Calculated properties

Calculations on rhombohedral ZnSnAsSb [R3m, #160] with TM yield a mean density of states in a window of roughly ±0.2 eV centred on EF of 0.032 states/eV per atom.
With HSEsol, we obtain for trigonal ordered Mg0.25Cd0.75S [P3m1, #156] (+3% uniaxial strain along [0001]) a computed smallest direct gap of 2.344 eV, an elastic strain energy of 4.714 meV atom⁻¹ and a uniaxial tensile stress (negative in compression) of 2.160 GPa.
With DFT-PBEsol, we obtain for Na2ZrSe3 [C2/m] a formation enthalpy of -1.30 eV per atom.
With DFT-HSE06, we obtain for tetragonal HfGaAl [P4/nmm, #129] a computed VBM–CBM gap of 0.00 eV.
Calculations on trigonal Sc2O2Se [P-3m1, #164] (-2% uniaxial strain along [0001]) with DFT-HSE06 yield a computed VBM–CBM gap of 2.33 eV.
With MVS, we obtain for trigonal Mg2CdO3 [P-3m1, #164] a computed VBM–CBM gap of 2.99 eV.
Calculations on Ba2ZnCd [P4/mmm] with PET-OMat-S (machine-learned potential) yield a bulk elastic modulus of 21 GPa.
Calculations on tetragonal Al3P2Sb [I-4m2, #119] (+2% uniaxial strain along [001]) with GW (G₀W₀@r²SCAN) yield a computed VBM–CBM gap of 1.61 eV.
Calculations on monoclinic ordered Ni5Sn0.5Si0.5 [C2/m, #12] with PET-OMat-S (machine-learned potential) yield a polycrystalline transverse sound velocity of 2.744 km/s and a Debye temperature from elastic constants of 406.9 K.
Calculations on tetragonal LaAg2 [I4/mmm, #139] with PET-OMAD-S (machine-learned potential) yield a formation enthalpy of -0.27 eV per atom.
Calculations on Ba2LaRuO6 [R-3] (-1% uniaxial strain along [0001]) with DFT-HSE06 (remark: not the ground state) yield a volume of 15.5 Å^3/atom. In the lab, unstrained Ba2LaRuO6 (P-1) shows a volume of 15.59 Å³/atom (diffraction).
With vdW-DF2, we obtain for Hf2TiAlC4 [Pmmm] a mean density of states in a window of roughly ±0.2 eV centred on EF of 0.362 states/eV per atom.